Ta2S5 (P2/m), at 3 GPa; LDA; electronic density of states near the Fermi level (within about 0.2 eV): 0.540 states/eV per atom
lead selenite, two-dimensional (2D) nanosheet, +1.5% biaxial strain in its plane; r2SCAN+SOC; ionization potential (IP): 6.26 eV
Ni3Sn2Bi2 intermetallic (Cm, monoclinic), -1% biaxial strain in the (010) plane; MACE-MPA-0 (machine-learned potential); volume: 19.7 A^3/atom
ZrTiN2 (zirconium titanium nitride) (C2/m, monoclinic), -4.5% uniaxial strain along [001], other dimensions held; vdW-DF-cx; electronic density of states near the Fermi level (within about 0.4 eV): 0.367 states/eV per atom
HfTa3 intermetallic (Cmmm, orthorhombic), +3% uniaxial strain along [001], other dimensions held; LAK; theoretical E_g: 0.00 eV
Sc2GaN3 (scandium gallium nitride) (P-3m1, trigonal); PBE (remark: without LO-TO splitting); highest-frequency Γ mode without LO–TO splitting: 632 1/cm
GaAlNAs (P3m1, trigonal); r²SCAN; electronic density of states near the Fermi level (within about 0.2 eV): 0.096 states/eV per atom
In6P5As (Cm, monoclinic), +2% uniaxial strain along [001]; PBEsol; maximum distance from As to its first-shell neighbors: 2.629 Å; average lateral strain: -0.553 %
HZO (P2_1/c, monoclinic); PBE; theoretical minimum vertical band gap: 3.710 eV
lanthanum bismuthide (Fm-3m, cubic); PBE; Poisson's ratio from the Hill-averaged bulk and shear moduli: 0.267; longitudinal wave speed c_L in a polycrystal: 3.251 km/s; polycrystalline transverse sound velocity: 1.832 km/s; elastic Debye temperature θ_D: 182.4 K [observed: Debye temperature 179 K (NaCl type, calorimetric, extrapolated to 0 K)]
SnSi11 (tin silicide) (Cm, monoclinic), -2.25% uniaxial strain along [001], other dimensions held; PBE; harmonic mean of the directional hole effective masses: 0.214 m₀; energy relative to the unstrained structure: 5.796 meV atom⁻¹; uniaxial stress σ (positive in tension): -3.910 GPa
SrCa2Zr2Nb2O12 (R-3m, rhombohedral); HSE06@PBE; theoretical E_g: 4.20 eV
Li2Ca4AgCd intermetallic (R-3m, rhombohedral); PBE; c33: 50.33 GPa; c44: 12.44 GPa
ZnSc2O4 (zinc scandium oxide) (Fd-3m, cubic); PBEsol; effective mass of electrons: 0.41 m₀
Bi2InSbTe6, two-dimensional (2D) nanosheet, +0.5% biaxial strain in its plane; HSE03 (remark: doubtful); CBM depth below vacuum: 4.84 eV
BaPbTi2O6 (barium lead titanium oxide) (Pmm2, orthorhombic); MACE-MPA-0 (machine-learned potential); volume: 14.1 A^3/atom
In2PSb (P3m1, trigonal); r²SCAN; density: 5.234 g/cc; average nearest-neighbor distance: 2.644 Å; lattice parameter a: 4.404 Å; lattice parameter c: 21.67 Å; average distance from the P site to its 4 nearest neighbors: 2.628 Å
Ba3Mn2Se8 (barium manganese selenide) (R-3m, rhombohedral); PBEsol; E_form: -1.03 eV atom⁻¹
Na5Cl3I2 (C2/m), -1% biaxial strain in the (001) plane; PBE; volume: 27.4 A^3/atom
C15 ZrV2; PBEsol; electronic density of states near the Fermi level (within about 0.2 eV): 1.876 states/eV per atom
Nb3WO8 (P2/m), -1% biaxial strain in the (001) plane; r²SCAN; volume: 11.5 A^3/atom
In2Ga3P5 (R3m), at 2 GPa; GFN1-xTB (tight binding); softest optical mode frequency at q = 0 (negative if unstable): 34.19 1/cm
Ta2NbN3 (tantalum niobium nitride) (P-6, hexagonal), +0.5% biaxial strain in the (10-10) plane; PBEsol; energy relative to the unstrained structure: 1.019 meV atom⁻¹; avg. in-plane stress (+ = tension): 3.098 GPa
WS2 (P63/mmc); LDA; volume: 17.1 A^3/atom [observed: volume 17.68 Å³/atom (diffraction)]
Co3Pd2Si10 (cobalt palladium silicide) (C2/m, monoclinic); MACE-MPA-0 (machine-learned potential); Voigt–Reuss–Hill shear modulus: 50.11 GPa; Young's modulus E in the Hill approximation: 137.1 GPa; c11: 238.5 GPa; c12: 131.0 GPa; c13: 144.1 GPa; c33: 245.1 GPa
CoPtPdZn intermetallic (Pmm2, orthorhombic), +2% biaxial strain in the (100) plane; optB88-vdW; magnetic moment: 0.58 μ_B/atom
Nb2Ti3N5 (niobium titanium nitride) (I4/mmm, tetragonal), on the lattice of Hf2Ti3N5; r²SCAN; average nearest-neighbor distance: 2.161 Å; average distance from the Nb site to its 6 nearest neighbors: 2.193 Å
sulphotsumoite (Bi3Te2S), -2.4% biaxial strain in the (0001) plane; r2SCAN+D3(BJ); theoretical E_g: 0.20 eV
CdZn5S5Se (P3m1); Stillinger-Weber (force field); softest optical mode frequency at q = 0 (negative if unstable): 42.37 1/cm
ScNbGa2 intermetallic (Pmm2, orthorhombic); r²SCAN; electronic density of states near the Fermi level (within about 0.2 eV): 0.630 states/eV per atom; Fermi-surface average of v_F: 3.285 10⁵ m/s
AlB2N2P (P3m1, trigonal); r²SCAN; effective mass of electrons: 0.40 m₀
PbZrO2Se (P4mm, tetragonal), -1% biaxial strain in the (100) plane; PBE; lattice parameter c: 6.098 Å; density: 6.863 g/cc; average nearest-neighbor distance: 2.297 Å; minimum distance from Se to its nearest neighbors: 2.599 Å; maximum distance from Se to its first-shell neighbors: 2.599 Å; relative change in the (100) interplanar spacing: 0.803 %